{"compound": "mercury(II) sulfate (HgSO4)", "space_group": "F-43m", "method": "PBE", "density [g/cm3]": 3.200, "mean NN distance [Å]": 1.604, "unit-cell parameter a [Å]": 8.507, "average nearest-neighbor distance at the 4-coordinate Hg site [Å]": 2.199, "experimental value": "HgSO4 (orthorhombic, Pmn21): density = 6.47 g/cm³ (298 K)"}
{"compound": "B2 nickel monoaluminide", "method": "PBEsol", "cell volume per atom [Å3/atom]": 12, "experimental value": "volume = 11.96 Å³/atom (diffraction)"}
{"compound": "V6AuSi", "space_group": "Pm-3", "method": "MACE-MPA-0 (machine-learned potential)", "remark": "without LO-TO splitting", "top zone-centre optical mode [cm-1]": 296}
{"compound": "Ti8Si5Ge3", "space_group": "Pm", "system": "+1% uniaxial strain along [010]", "method": "MACE-MPA-0 (machine-learned potential)", "strain energy [meV per atom]": 0.528, "longitudinal stress in uniaxial tension (+) or compression (−) [GPa]": 1.111}
{"compound": "CuIn", "space_group": "R-3m", "system": "external pressure of 20 GPa", "method": "PBE", "electronic density of states near the Fermi level (within about 0.2 eV) [states/eV per atom]": 0.333, "⟨vF⟩ [10⁵ m/s]": 11.73}
{"compound": "SnGeTe2", "space_group": "P4/mmm", "method": "AM05", "ΔHf [eV/atom]": -0.2}
{"compound": "MnTe", "space_group": "Cmcm", "system": "+2.4% uniaxial strain along [010]", "method": "PBEsol", "electronic density of states near the Fermi level (within about 0.4 eV) [states/eV per atom]": 0.682, "maximum local spin moment [Bohr magnetons]": 3.393, "strain energy [meV per atom]": 2.227, "longitudinal stress in uniaxial tension (+) or compression (−) [GPa]": 1.692, "experimental value": "unstrained MnTe (NiAs type, P63/mmc): ordered moment = 5 μB (for Mn)"}
{"compound": "WMoS4", "space_group": "P-6m2", "method": "LDA+SOC", "computed Eg (direct) [eV]": 1.375, "experimental value": "Mo0.5W0.5S2 (alloy, P63/mmc): smallest direct gap = 1.86 eV (300 K, A exciton transition energy, exciton binding not added)"}
{"compound": "Ca2SrP2O8", "space_group": "R-3m", "system": "+3.6% uniaxial strain along [0001]", "method": "PBEsol+D3(BJ)", "electron effective mass m* [m_e]": 1.19}
{"compound": "Hf7CN6", "space_group": "R-3m", "system": "+2% (0001) biaxial strain", "method": "PBEsol", "cell volume per atom [Å3/atom]": 12}
{"compound": "Si3Sb4", "space_group": "P6_3/m", "method": "PBE", "density [g/cm3]": 4.115, "mean NN distance [Å]": 2.651, "unit-cell parameter a [Å]": 11.04, "cell parameter along the c axis [Å]": 4.369, "average nearest-neighbor distance at the 3-coordinate Sb site [Å]": 2.667}
{"compound": "SrBaRhO4", "space_group": "I4mm", "system": "-2.4% (001) biaxial strain", "method": "PBE", "remark": "doubtful", "electronic density of states near the Fermi level (within about 0.2 eV) [states/eV per atom]": 0.462, "spin polarization near EF [%]": -27.77, "maximum local spin moment [Bohr magnetons]": 0.472}
{"compound": "La2Au2GeSn", "space_group": "P3m1", "method": "PBE", "unit-cell parameter a [Å]": 4.681, "cell parameter along the c axis [Å]": 8.016, "density [g/cm3]": 9.421, "mean NN distance [Å]": 2.898}
{"compound": "TaMoS2Te2", "space_group": "P3m1", "system": "external pressure of 3 GPa", "method": "r2SCAN+rVV10", "electronic density of states near the Fermi level (within about 0.2 eV) [states/eV per atom]": 0.606}
{"compound": "TaNb2V3N6", "space_group": "Pm", "system": "uniaxial strain ∥ [010]: -3%, transverse dimensions constant", "method": "PBEsol", "mean NN distance [Å]": 2.081, "shortest Nb nearest-neighbour distance [Å]": 2.094, "d_max from Nb to its first coordination shell [Å]": 2.224}
{"compound": "ZnInAlO4", "space_group": "Imma", "system": "-4.5% uniaxial strain parallel to [010]", "method": "HSE03", "computed Eg (direct) [eV]": 3.806}